QSGW with the vertex gives cubic SnS2 in #227 a vertex-corrected QSGW band gap of 2.40 eV and a minimum vertical gap Eg,dir at the vertex-corrected QSGW level of 2.58 eV. Measurements on SnS2 (P-3m1) find a band gap of 2.34 eV (indirect absorption edge at 5-300 K) and a smallest direct gap of 2.88 eV (optical measurement). at 0 K, r²SCAN gives monoclinic Na2MgGeO4 in #7 a largest component of the clamped Pockels tensor of 1.20 pm/V, a maximum ratio of clamped n³r to the dielectric constant in the field direction of 0.85 pm/V and a maximum clamped electro-optic figure of merit n³r of 5.0 pm/V. Boltzmann equation in r²SCAN+rVV10 predicts that rhombohedral Sn3Te4 in #166 has a mean relative phonon linewidth at 300 K (r2SCAN) of 1.9 %. HSE06, on the structure from r²SCAN predicts that Mn3WO6 in R-3 has an optical dielectric constant of 4.93. DFT (r2SCAN) gives monoclinic Bi4O4Se3 in #8 a mean atomic volume of 20 A^3/atom. Meep, on r²SCAN predicts that orthorhombic Ba2UN3 in #67 (gap: own, wavelength: 193, period: 100, width: 30, height: 150) has a wire-grid extinction ratio (ER) at λ = 193 nm of 33.7 dB and a transmittance of the wire-grid polariser at a wavelength of 193 nm of 28 %. DFT (r2SCAN) predicts that orthorhombic PbLu2Se4 in #62 has a G-modulus of 29 GPa and an elastic modulus (E) of 73 GPa. DFT-PBEsol predicts that monoclinic CuGe2As3 in #9 (compare: mixture) has a PBEsol equilibrium volume of 21.82 A^3/atom and an energy of formation ΔEf (GGA-PBEsol) of -0.015 eV atom⁻¹.